Calculated properties

Within r2SCAN+rVV10, Ca2TiO4 (I4/mmm) is found to have a V/N of 12.3 Å3/atom. Ba<sub>3</sub>In<sub>5</sub>Pd<sub>6</sub> (Pmmn) was studied in r2SCAN, where its V/N equals 26.0 Å3/atom. Al<sub>2</sub>IrO<sub>6</sub> (P321) was studied in r2SCAN, where its V/N equals 9.4 Å3/atom. Within r2SCAN, Mg2RhAg (P4/mmm) is found to have a V/N of 16.3 Å3/atom. Bi<sub>2</sub>Sc<sub>3</sub>Te (C2/m) was studied in r2SCAN+rVV10, where its V/N equals 26.3 Å3/atom. Ba<sub>4</sub>N<sub>4</sub>V (P-1) was studied in r2SCAN, where its V/N equals 22.8 Å3/atom. CrMgO<sub>12</sub>P<sub>3</sub>Ti (R3c) was studied in r2SCAN+U+rVV10, where its V/N equals 11.8 Å3/atom. Within r2SCAN, Co<sub>9</sub>ThZr<sub>2</sub> (R-3m) is found to have a V/N of 14.0 Å3/atom. Within r2SCAN, Co<sub>3</sub>Pd<sub>4</sub> (I4/mmm) is found to have a V/N of 13.3 Å3/atom. Within r2SCAN, rock-salt InSe (Fm-3m) is found to have a V/N of 25.2 Å3/atom. Co<sub>7</sub>Ti<sub>2</sub> (Fmmm) was studied in r2SCAN, where its V/N equals 12.0 Å3/atom. COS (R3m) was studied in r2SCAN+rVV10, where its V/N equals 20.3 Å3/atom. Within r2SCAN, CrInMgS<sub>4</sub> (Imma) is found to have a V/N of 20.7 Å3/atom. When Bi2Te3 (R-3m) is measured, the volume is 33.87 Å³/atom (diffraction). Within r2SCAN+rVV10, Bi<sub>2</sub>Te<sub>3</sub> (P2<sub>1</sub>/m) is found to have a V/N of 36.7 Å3/atom. Within r2SCAN, CoGe<sub>2</sub>Sm (Cmcm) is found to have a V/N of 18.0 Å3/atom. ordered Cu<sub>2</sub>Cd<sub>0.875</sub>Zn<sub>0.125</sub>SiS<sub>4</sub> (Cm) was studied in HSE06, where its V/N equals 19.3 Å3/atom. Within r2SCAN, In<sub>4</sub>O<sub>9</sub>Ra<sub>3</sub> (R-3m) is found to have a V/N of 15.8 Å3/atom. Within r2SCAN, NbNi<sub>6</sub>Zr (Pmm2) is found to have a V/N of 12.5 Å3/atom. InPt<sub>7</sub>Si<sub>2</sub> (I4/mmm) was studied in r2SCAN, where its V/N equals 15.8 Å3/atom. Bi<sub>6</sub>O<sub>8</sub>S (R-3) was studied in HSEsol, where its V/N equals 18.1 Å3/atom. Within HSE06, gamma-Ge3N4 (Fd-3m) is found to have a V/N of 9.8 Å3/atom. Ge<sub>7</sub>Sb<sub>2</sub>Te<sub>10</sub> (R3m) (without spin polarization) was studied in r2SCAN+rVV10, where its V/N equals 28.6 Å3/atom. Within r2SCAN, CaMg2Si2 (P4/mmm) is found to have a V/N of 21.3 Å3/atom. Within r2SCAN+rVV10, AlCuSeTe (I2<sub>1</sub>2<sub>1</sub>2<sub>1</sub>) is found to have a V/N of 24.1 Å3/atom. Within r2SCAN, Sc2SnTe4 (C2/m) is found to have a V/N of 32.5 Å3/atom. ordered Mg<sub>0.2</sub>Zn<sub>0.8</sub>Te (I-4) was studied in r2SCAN+rVV10, where its V/N equals 29.1 Å3/atom. BW<sub>54</sub> (P4/mmm) (without spin polarization) was studied in r2SCAN, where its V/N equals 15.8 Å3/atom. As<sub>2</sub>Be<sub>3</sub> (Ia-3) (without spin polarization) was studied in rev-vdW-DF2, where its V/N equals 14.8 Å3/atom. Na6Zn4O6(O2) (P-1) was studied in r2SCAN+rVV10, where its V/N equals 12.9 Å3/atom. Within r2SCAN+rVV10, Pt<sub>3</sub>Sb<sub>4</sub>Se<sub>2</sub> (P31m) is found to have a V/N of 22.4 Å3/atom. Within r2SCAN, TmCu4Be (R3m) is found to have a V/N of 13.2 Å3/atom. Ta4C3N (Pm-3m) was studied in r2SCAN, where its V/N equals 11.0 Å3/atom.